According to rev-vdW-DF2, AlTa (space group Cmmm, No. 65) has a volume per atom of 16.7 Å^3/atom.
At the PET-MAD-S 1.6 (machine-learned potential) level, Al8Cu3Co (space group C2, No. 5) (+1% biaxial strain parallel to (001)) shows a volume per atom of 14.3 Å^3/atom.
According to DFT (LDA), NbSi2C2Sn (space group Imm2) (at 3 GPa) has a volume per atom of 14.2 Å^3/atom.
According to LAK, bismuth tetroxide (space group P4_2/mnm, No. 136) has a volume per atom of 15.9 Å^3/atom. Experiment gives BiO2 (P21/m) a volume of 23.80 Å³/atom (298 K, diffraction).
At the DFT-PBE level, zincblende cadmium(II) sulfide (space group F-43m, No. 216) (-3% biaxial strain parallel to (111)) shows a volume per atom of 25.2 Å^3/atom. In the lab, unstrained CdS (F-43m) shows a volume of 24.81 Å³/atom (diffraction).
According to DFT (LDA), Mo2VWTe8 (space group P3m1, No. 156) has a volume per atom of 24.2 Å^3/atom.
According to CHGNet 0.3.0 (machine-learned potential), lead(II) telluride (space group P6_3/mmc, No. 194) (-3% biaxial strain parallel to (0001)) has a volume per atom of 34.7 Å^3/atom. Measurements on unstrained PbTe (Fm-3m) find a volume of 29.18 Å³/atom (diffraction).
At the PET-OMat-S (machine-learned potential) level, lead hafnium oxide (space group R3m, No. 160) shows a volume per atom of 14.6 Å^3/atom. Measurements on PbHfO3 (Pbam) find a volume of 14.10 Å³/atom (100 K, diffraction).